- α-strontium metasilicate (#15), +1.2% equibiaxial strain in (001): DFT (PBEsol) volume per atom 15.0 Å^3/atom [lab value: unstrained SrSiO3 (C2/c): volume 14.87 Å³/atom (293 K, diffraction)]
- Mg₄CuTl (#97): r²SCAN+rVV10 volume per atom 20.7 Å^3/atom
- manganese(II) oxide (MnO) (#131): SevenNet-0 (machine-learned potential) (remark: not the ground state) volume per atom 13.5 Å^3/atom [lab value: MnO (Fm-3m): volume 10.99 Å³/atom (diffraction)]
- YCuP₂ (#119): DFT-LDA volume per atom 16.7 Å^3/atom [lab value: YCuP2 (Cmme): volume 17.13 Å³/atom (diffraction)]
- SrPtO₃ (#74), +1% equibiaxial strain in (100): DFT (r2SCAN) volume per atom 12.7 Å^3/atom
- Rb₂ZrClI₂Br₃ (#42): DFT (PBEsol) volume per atom 35.7 Å^3/atom
- Na₂AgCl₃ (#139): AM05 volume per atom 22.2 Å^3/atom
- RePt8 (I4/mmm): DFT-LDA volume per atom 14.8 Å^3/atom
- Al₄NAs₂Sb (#121), pressurized to 0.5 GPa: DFT (PBEsol) volume per atom 19.9 Å^3/atom
- HfTi₂Ru₃Al₆ (#44): DFT (r2SCAN) volume per atom 14.8 Å^3/atom
- hexagonal WC (P-6m2), +3% biaxial strain in the (11-20) plane: OFR2 volume per atom 10.9 Å^3/atom [lab value: unstrained WC (P-6m2): volume 10.32 Å³/atom (diffraction)]
- V₃B₄ (#71): hybrid DFT (HSE06) volume per atom 8.3 Å^3/atom [lab value: volume 8.62 Å³/atom (295 K, diffraction)]